Formula  Space group  System  Theory  Remark  Result  lab value
RbO4Cl  I-42m  -  MACE-MPA-0 (machine-learned potential)  -  atomic volume 20.0 Å³/atom  RbO4Cl (Pnma): volume 16.82 Å³/atom (diffraction)
C2BrNO  P-1  -  rVV10  -  theoretical energy gap 2.59 eV  -
rhombohedral BN  -  uniaxial ε_[11-20] = +2%, ε_⊥ = 0  DD-RSH-CAM  -  theoretical energy gap 6.31 eV  unstrained BN (3-layer polytype, R3m): optical gap 5.95 eV (8 K, micro-photoluminescence)
SbFeO3  Pm  -  RPA@r²SCAN  not the ground state  enthalpy of formation -1.43 eV per atom  -
Sn2Pt2S7Te  Cm  -  HSE06  -  theoretical energy gap 1.12 eV  -
NiTa3  P4/mmm  -  PET-OMat-S (machine-learned potential)  -  atomic volume 16.4 Å³/atom  -
AgPd2Zr  I4/mmm  -  GGA-PBEsol  -  mean density of states in a window of roughly ±0.2 eV centred on E_F 0.381 states/eV per atom; ⟨v_F⟩ 5.313 10⁵ m/s; arithmetic mean of the Voigt and Reuss shear moduli 69.47 GPa; Young's modulus (Voigt–Reuss–Hill average) 183.8 GPa; elastic stiffness coefficient c11 225.6 GPa; elastic stiffness coefficient c12 142.7 GPa  -
Pb2SeTe  Pmm2  -  r²SCAN  without LO-TO splitting  highest optical phonon frequency at Γ 94 cm^-1  -